First-principles data

formula	space group	system	experimental value	method	remark	result
ZrTi2VSi4	Pmmm	at 20 GPa	-	GGA-PBE	-	average DOS within approximately ±0.2 eV of the Fermi level 0.557 states/eV per atom
Bi	P4/nmm	-	-	SCAN	doubtful	average DOS within approximately ±0.2 eV of the Fermi level 0.549 states/eV per atom; mean Fermi velocity ⟨vF⟩ 14.00 10⁵ m/s
tetragonal Cd2LaTaN4	I-4m2	under 12 GPa	-	DFT-LDA	-	average DOS within approximately ±0.2 eV of the Fermi level 0.075 states/eV per atom
HfMoSe2Te2	-	sheet	-	GGA-PBEsol	-	average DOS within approximately ±0.2 eV of the Fermi level 0.579 states/eV per atom
hexagonal close-packed elemental magnesium	-	under 0.5 GPa	-	RPBE	-	average DOS within approximately ±0.2 eV of the Fermi level 0.434 states/eV per atom; polarization-averaged intraband plasma energy 7.605 eV; free-carrier plasma energy in the ab plane 7.424 eV; c-axis unscreened plasma energy 7.954 eV; product of resistivity and electron mean free path, averaged over directions 9.696 10⁻¹⁶ Ω m²; basal-plane ρλ 9.977 10⁻¹⁶ Ω m²
B2 ZrRu	-	-	melting point 2100 °C (CsCl type)	GGA-PBEsol	-	average DOS within approximately ±0.2 eV of the Fermi level 0.307 states/eV per atom; mean Fermi velocity ⟨vF⟩ 6.941 10⁵ m/s; Tm 2301 K
monoclinic MnNiBAs	Pm	under 6 GPa	-	GGA-PBEsol	-	average DOS within approximately ±0.2 eV of the Fermi level 0.487 states/eV per atom; spin polarization near the Fermi level 11.58 %; largest local magnetic moment (spin contribution) 1.757 μ_B
tetragonal SnZn2PSb	P4mm	-	-	GGA-PBE	-	average DOS within approximately ±0.2 eV of the Fermi level 0.330 states/eV per atom
cubic ZrCd2	Fd-3m	in the ZrZn2 lattice	-	LAK	-	average DOS within approximately ±0.2 eV of the Fermi level 1.131 states/eV per atom
trigonal SnReSe4	P-3m1	-	-	rev-vdW-DF2	-	average DOS within approximately ±0.2 eV of the Fermi level 0.466 states/eV per atom; spin polarization near the Fermi level 51.88 %; largest local magnetic moment (spin contribution) 0.869 μ_B
hexagonal YAgGe	P-62m	-3% [11-20] uniaxial strain, lateral dimensions fixed	-	GGA-PBEsol	doubtful: the k-mesh, or the interpolation on it, may be too coarse	average DOS within approximately ±0.2 eV of the Fermi level 0.141 states/eV per atom
orthorhombic W3Re	Immm	+4.5% [001] uniaxial strain, lateral dimensions fixed	-	DFT-LDA	-	average DOS within approximately ±0.2 eV of the Fermi level 0.674 states/eV per atom; mean Fermi velocity ⟨vF⟩ 5.926 10⁵ m/s
tetragonal Ti2Ge2TeO	P4mm	in the Zr2Ge2TeO lattice	-	GGA-PBE	doubtful	average DOS within approximately ±0.2 eV of the Fermi level 0.262 states/eV per atom
orthorhombic Ga3PBi2	Imm2	-	-	revPBE	-	average DOS within approximately ±0.2 eV of the Fermi level 0.066 states/eV per atom
trigonal platinum monogermanide	P-3m1	in the SnGe lattice	-	GGA-PBEsol	-	average DOS within approximately ±0.2 eV of the Fermi level 0.494 states/eV per atom
monoclinic Zr2NbHfSi4	Pm	-	-	DFT-LDA	-	average DOS within approximately ±0.2 eV of the Fermi level 0.390 states/eV per atom
cubic Na3In	Fm-3m	-	-	LDA+SOC	-	average DOS within approximately ±0.2 eV of the Fermi level 0.575 states/eV per atom; mean Fermi velocity ⟨vF⟩ 6.210 10⁵ m/s
rhombohedral TaVSe2	R-3m	in the TaVS2 lattice	-	TPSS	-	average DOS within approximately ±0.2 eV of the Fermi level 0.991 states/eV per atom; mean Fermi velocity ⟨vF⟩ 3.715 10⁵ m/s
orthorhombic TaHg2	Cmmm	-	-	DFT-LDA	-	average DOS within approximately ±0.2 eV of the Fermi level 0.440 states/eV per atom
tetragonal Ba2AsTaO6	P4/mmm	in the Ba2SbTaO6 lattice	-	r²SCAN	-	average DOS within approximately ±0.2 eV of the Fermi level 0.046 states/eV per atom
NiAs-type NiTe	P63/mmc	-	-	DFT-LDA	-	average DOS within approximately ±0.2 eV of the Fermi level 0.636 states/eV per atom; mean Fermi velocity ⟨vF⟩ 4.750 10⁵ m/s
orthorhombic La2Co3	Cmce	ε_[001] = +1.6%, uniaxial	unstrained La2Co3 (Cmce): ordered moment 0.35 μB (powder, for Co, neutron diffraction)	GGA-PBEsol	-	average DOS within approximately ±0.2 eV of the Fermi level 0.906 states/eV per atom; spin polarization near the Fermi level -28.83 %; largest local magnetic moment (spin contribution) 0.812 μ_B; strain-induced change in total energy 0.318 meV/atom; σ_uniaxial (tensile > 0) 0.331 GPa
rutile WO2	P42/mnm	-	-	revPBE	-	average DOS within approximately ±0.2 eV of the Fermi level 0.254 states/eV per atom
AuCu3-type ScGa3	-	-	-	vdW-DF-C09	-	average DOS within approximately ±0.2 eV of the Fermi level 0.452 states/eV per atom; mean Fermi velocity ⟨vF⟩ 6.065 10⁵ m/s